Calculated properties

formula; space group; case; functional; remark; result; expt.
WNi2CoO6; R3; -; PBE; -; volume per atom 10.5 Å³/atom; -
ReVSe4; P-6m2; at 3 gigapascals; rev-vdW-DF2; -; volume per atom 18.5 Å³/atom; -
fcc Nb; -; -; SevenNet-l3i5 (machine-learned potential); doubtful: the cell is unstable against strain in DFT; "C11 129.9 GPa; C12 154.8 GPa; C44 -16.05 GPa"; -
As4MnOs2O14; P-1; -; PBE+U; -; highest spin moment of any atom 4.650 Bohr magnetons; -
Cs2CdSe2O6; R-3m; -; PBEsol; -; calculated band-gap energy 3.74 eV; -
dhcp La; P63/mmc; -; revTPSS; doubtful; average band velocity magnitude at EF 2.516 10⁵ m/s; -
cubic CaZrO3; Pm-3m; at 4.5 GPa; r2SCAN; doubtful; direction-averaged hole mass mh (harmonic mean) 1.266 m_e; -
AlLaO3; Imma; -2% isotropic strain within the (001) plane; PET-OMat-S (machine-learned potential); -; "E_strain 11.45 meV atom⁻¹; average in-plane stress (σxx + σyy)/2 (tensile > 0) -8.556 GPa"; -
rock-salt FeO; -; (001) biaxial strain, ε∥ = +2%, ε⊥ = 0; LDA; -; "average band velocity magnitude at EF 2.903 10⁵ m/s; highest spin moment of any atom 3.492 Bohr magnetons; average in-plane stress (σxx + σyy)/2 (tensile > 0) 6.487 GPa"; FeO (Fm-3m): ordered moment = 4.03 μB (for Fe, for the composition Fe₀.₉₉O, at 8 K, by neutron diffraction, on a powder)
Al8Cu4AgIr3; Cm; +1% isotropic strain within the (100) plane; PBE; -; "DOS within ~0.4 eV of EF 0.317 states/eV per atom; E_strain 2.260 meV atom⁻¹; average in-plane stress (σxx + σyy)/2 (tensile > 0) 2.375 GPa"; -
Ba2SbI; P4/mmm; +1.6% biaxial strain in the (001) plane; PBE; without LO-TO splitting; highest Γ-point phonon frequency 110 cm^-1; -
Sn2BrI3; P3m1; -; BLYP+D3; -; direction-averaged hole mass mh (harmonic mean) 1.209 m_e; -
Cs2AgInCl6 double perovskite; Fm-3m; +4.5% biaxial strain in the (001) plane; PBE; -; volume per atom 32.1 Å³/atom; unstrained Cs2AgInCl6 (Fm-3m): volume = 28.68 Å³/atom (213 K, diffraction)
B3NP2; Imm2; +2% isotropic strain within the (100) plane; PBEsol; -; "a-axis lattice constant 2.978 angstrom; cell parameter along the b axis 9.192 angstrom; c-axis lattice parameter 4.319 angstrom; density ρ 3.045 g/cc; average nearest-neighbor distance 1.732 angstrom; min. N–1NN distance 1.598 angstrom"; -
Zr2PbBaO6; Pmm2; -; PBE; -; enthalpy of formation -2.98 eV/atom; -
Zr3Nb3CN5; Cm; -; r2SCAN; -; DOS within ~0.4 eV of EF 0.340 states/eV per atom; -
AgP2BiSe6; -; 2D sheet, in-plane εxx = εyy = +3%; PW91; -; ionization energy 5.76 eV; -
Bi2CoTe4; -; 2D sheet; LDA (VWN); -; "DOS within ~0.2 eV of EF 0.501 states/eV per atom; spin polarisation in the vicinity of the Fermi level 43.76 %; highest spin moment of any atom 0.720 Bohr magnetons"; -
ZrSe2; P42/nmc; -; PBE+D3(BJ); -; volume per atom 23.4 Å³/atom; -
cubic BiLi3; Fm-3m; -; PBE; -; volume per atom 19.0 Å³/atom; -
RuZrSr2O6; C2/m; -; MACE-MPA-0 (machine-learned potential); without LO-TO splitting; highest Γ-point phonon frequency 715 cm^-1; -
CSi7; R3; -; PBEsol; -; volume per atom 15.6 Å³/atom; -
Ge3C; R3m; at 4 gigapascals; PBE; -; volume change -4.395 %; -
Pt2Fe; P-3m1; fixed FeCo2 cell; PW91; -; "DOS within ~0.2 eV of EF 1.015 states/eV per atom; average band velocity magnitude at EF 4.588 10⁵ m/s; spin polarisation in the vicinity of the Fermi level 4.93 %; highest spin moment of any atom 2.272 Bohr magnetons"; -
ZnMn3F8; P-42m; uniaxial strain ε = -2.4% along [001]; PBEsol; -; average strain perpendicular to the loading direction 0.779 %; -
Mn5CdSe6; C2/m; -; MACE-MPA-0 (machine-learned potential); "not the ground state; without LO-TO splitting"; highest Γ-point phonon frequency 180 cm^-1; -
Sn2AuNi5; Amm2; at 5 gigapascals; MACE-MPA-0 (machine-learned potential); -; volume per atom 13.5 Å³/atom; -
LuYSi2O7; C2; -1.6% isotropic strain within the (001) plane; PBE; -; "E_strain 4.681 meV atom⁻¹; average in-plane stress (σxx + σyy)/2 (tensile > 0) -3.415 GPa"; -
Cu2TiZr; Amm2; +0.8% isotropic strain within the (100) plane; EAM (force field); doubtful: it relaxed to a cell whose proportions differ from the given one's by over 8%; volume per atom 15.6 Å³/atom; -
Co6ZrGe6; P6/mmm; strained +2.25% in shear between [0001] and [1-100]; PW91; -; calculated band-gap energy 0.00 eV; -
rock-salt GeS; -; -; PET-OMAD-S (machine-learned potential); -; volume per atom 19.0 Å³/atom; GeS (Pnma): volume = 20.48 Å³/atom (diffraction)
t-HfO2; -; -; PBEsol; without LO-TO splitting; highest Γ-point phonon frequency 668 cm^-1; HfO2 (P21/c): highest zone-centre phonon = 773 cm⁻¹ (Raman scattering)